DFT results

formula & space group & case & expt. & functional & remark & result \\
\hline
CaMgSi (calcium magnesium silicide) & Pnma, #62 & - & band gap = 0.26 eV (photoemission) & PBEsol+D3(BJ) & - & calculated band gap 0.00 eV \\
ordered MoSe0.5S1.5 & Cm, #8 & - & - & PBE+D3(BJ) & - & mean spacing of the layers 6.118 Å \\
AgCuIn2S4 & I-4 & (100) surface, 5.6 Å film & - & PBE+D3(BJ) & - & ionization energy 4.97 eV \\
GeSc2Se2Te2 & R3m, #160 & Br atom occupying a Se lattice site (Br_{Se}) (3-fold site), 1 of 8 replaced & - & LDA & - & density of states within about 0.4 eV of the Fermi level 0.305 states/eV per atom \\
GeSi2O6 & C2, #5 & neutral Li at an interstitial site (Li_{i}), 36-atom supercell, referenced to the pure elements & - & PBEsol & - & formation energy 0.00 eV \\
ordered In0.5Ga0.5Sb & R3m, #160 & Te atom occupying a Sb lattice site (Te_{Sb}) (next to 4 In), 6.25% Te-doped & - & PBE & - & lattice constant a 4.557 Å; lattice constant c 44.88 Å; mean distance from the doped site to its 4 nearest neighbours 2.957 Å; change in volume per atom 1.101 % \\
Al4N3P & P3m1, #156 & neutral Li at an interstitial site (Li_{i}), 32-atom supercell & - & PBE & - & density of states within about 0.4 eV of the Fermi level 0.114 states/eV per atom \\
CuSnO2 & P4mm, #99 & isolated sheet, 4-layer stack & - & LDA & doubtful & cleavage energy 0.36 J/m2 \\
SnPtS2Se2 & P3m1, #156 & neutral S vacancy (V_{S}) (next to 3 Sn), 24-atom supercell & - & rev-vdW-DF2 & - & mean outward shift of the defect site's first shell of neighbours 0.023 Å; largest shift of a host atom 0.603 Å \\
PbSiGe2 & Pmn21, #31 & (100) surface, 8.4 Å thick layer & - & PBE & - & surface energy 0.67 J/m2 \\
Ag2CuSn & Pmn21, #31 & (100) surface, 9.2 Å thick layer & - & PBEsol & - & surface energy 0.80 J/m2 \\
half-Heusler NiMnSb & F-43m, #216 & Ge atom occupying a Sb lattice site (Ge_{Sb}), 1 of 8 replaced & - & PBEsol & - & lattice constant a 5.780 Å; mean distance from the doped site to its 4 nearest neighbours 2.447 Å; change in volume per atom -2.045 % \\
Ca3MgF8 & Pm-3m, #221 & - & - & PBEsol & - & static dielectric constant 10.2 \\
L10 PdZn & - & (101) surface, 4.4 Å thick layer & - & LDA & doubtful: it includes the strain energy of another functional's geometry & surface energy 1.57 J/m2 \\
In3GaSe3S & Cm, #8 & isolated sheet, 1-layer slab & - & r²SCAN+D3(BJ) & doubtful & electron affinity 4.31 eV \\
TaWS4 & Cm, #8 & isolated sheet, 1-layer slab & - & MS2 & - & electron affinity 5.76 eV \\
BaSi (barium monosilicide) & Cmcm, #63 & (100) surface, 9.9 Å thick layer & - & r²SCAN+D3(BJ) & doubtful: it includes the strain energy of another functional's geometry & surface energy 0.97 J/m2 \\
GeSi3C3Sn & P3m1 & - & - & PET-OMat-S (machine-learned potential) & - & lowest optical phonon at the zone centre (negative if imaginary) 83.81 cm⁻¹ \\
CdMnTe2 & P-3m1, #164 & (10-10) surface, 3.7 Å thick layer & - & PBE & not the ground state & density of states within about 0.2 eV of the Fermi level 0.380 states/eV per atom; spin polarisation near the Fermi level 15.55 %; largest spin moment on one atom 4.111 μB \\
Sn3SeS5 & R3, #146 & isolated sheet, 1-layer slab & - & PET-OMAD-S+D3(BJ) (machine-learned potential) & - & cleavage energy 0.51 J/m2 \\
RuTeSe & Pmn21, #31 & P atom occupying a Se lattice site (P_{Se}), 1 of 8 replaced & - & PBE & - & calculated widest gap near the Fermi level 0.205 eV; calculated gap between filled and empty levels 0.000 eV \\
α-diplatinum silicide & - & Ge atom occupying a Si lattice site (Ge_{Si}), 1 of 8 replaced & - & PBE & - & lattice constant a 3.980 Å; lattice constant c 6.039 Å; mean distance from the doped site to its 8 nearest neighbours 2.546 Å; change in volume per atom 0.996 % \\
half-Heusler yttrium platinum antimonide & - & (110) surface, 6.9 Å thick layer & - & r²SCAN+rVV10 & doubtful & work function 3.72 eV \\
TlGaSeTe & Fmmm, #69 & - & - & PET-OMAD-S (machine-learned potential) & - & volume 27.6 Å³/atom \\